{"formula": "Ba3ZnP2O", "sg": "P4/mmm", "case": "at 4.5 GPa", "xc": "GW (G0W0 from r²SCAN)", "calculated band-gap energy [eV]": 1.08}
{"formula": "SrInGaO4", "sg": "Imma", "case": "on the lattice of BaInGaO4", "xc": "PBEsol", "calculated band-gap energy [eV]": 1.55}
{"formula": "GaBPAs", "sg": "Pmm2", "xc": "HSE06", "calculated band-gap energy [eV]": 0.92}
{"formula": "YTaPb", "sg": "P4/nmm", "case": "same cell size and shape as YTaGe", "xc": "r²SCAN+rVV10", "calculated band-gap energy [eV]": 0.00}
{"formula": "ReMoPBi3", "sg": "Cm", "xc": "HISS", "calculated band-gap energy [eV]": 0.00}
{"formula": "GaB2NP2", "sg": "P3m1", "xc": "MS2", "calculated band-gap energy [eV]": 1.42}
{"formula": "orthorhombic Np", "xc": "r²SCAN", "calculated band-gap energy [eV]": 0.00, "expt.": "band gap = 0 eV (a metal, no gap)"}
{"formula": "Ba3SrTaNbO9", "sg": "P3m1", "case": "+2% biaxial strain in the (0001) plane", "xc": "HSE06", "calculated band-gap energy [eV]": 4.54}
{"formula": "C6Cl4BrNO", "sg": "P2_1", "xc": "r²SCAN+D3(BJ)-ATM", "calculated band-gap energy [eV]": 1.15}
{"formula": "TaTiNbW4Cr", "sg": "R-3m", "case": "R-3m ordering, 100% unlike pairs", "xc": "AM05", "calculated band-gap energy [eV]": 0.00}
{"formula": "TiSiC2", "sg": "R3m", "case": "R3m order with 12% unlike pairs", "xc": "HSE06", "calculated band-gap energy [eV]": 1.13}
{"formula": "CaZrO3", "sg": "R-3c", "xc": "HSE12s", "calculated band-gap energy [eV]": 5.88}
{"formula": "beta′-TaRu", "case": "under uniaxial strain of +1.5% in the [001] direction, other dimensions fixed", "xc": "PBEsol", "calculated band-gap energy [eV]": 0.00}
{"formula": "FePTe", "sg": "P2_1/c", "xc": "HSE06", "calculated band-gap energy [eV]": 1.89}
{"formula": "ZrNbSe3Te", "sg": "Pm", "case": "under biaxial strain of +3% in the (001) plane", "xc": "optB88-vdW", "calculated band-gap energy [eV]": 0.00}
{"formula": "Pb4MnSe2Te3", "sg": "I4mm", "case": "under biaxial strain of +2.4% in the (001) plane", "xc": "HSE06", "remark": "not the ground state", "calculated band-gap energy [eV]": 0.87}
{"formula": "BaCrO4", "sg": "I4_1/a", "case": "at 10 GPa", "xc": "B1WC", "calculated band-gap energy [eV]": 4.01, "expt.": "BaCrO4 (Pnma) at ambient pressure: band gap = 2.6 eV"}
{"formula": "Ti5VSn2O2", "sg": "Amm2", "case": "at 6 GPa", "xc": "r²SCAN", "calculated band-gap energy [eV]": 0.00}
{"formula": "SnHg2STe2", "sg": "C2/m", "xc": "HSE06", "calculated band-gap energy [eV]": 0.00}
{"formula": "AsFCl2", "sg": "Cm", "case": "at 1 GPa", "xc": "optB88-vdW", "calculated band-gap energy [eV]": 3.29}
{"formula": "C14H22Cl2Cu2N4O2", "sg": "P-1", "case": "at 2 GPa", "xc": "DD-RSH-CAM", "calculated band-gap energy [eV]": 2.47}
{"formula": "ordered Ge1.5Si0.5C3", "sg": "R3m", "xc": "BEEF-vdW", "calculated band-gap energy [eV]": 0.00}
{"formula": "Li3VO4", "sg": "I-43m", "xc": "HSE06", "calculated band-gap energy [eV]": 4.16, "expt.": "Li3VO4 (Pmn21): optical gap = 3.87 eV (single crystal, UV-visible transmission edge)"}
{"formula": "Ca2Sc3GaB4O14", "sg": "R3", "case": "same cell size and shape as Ca2Al3GaB4O14", "xc": "HSE06", "calculated band-gap energy [eV]": 6.49}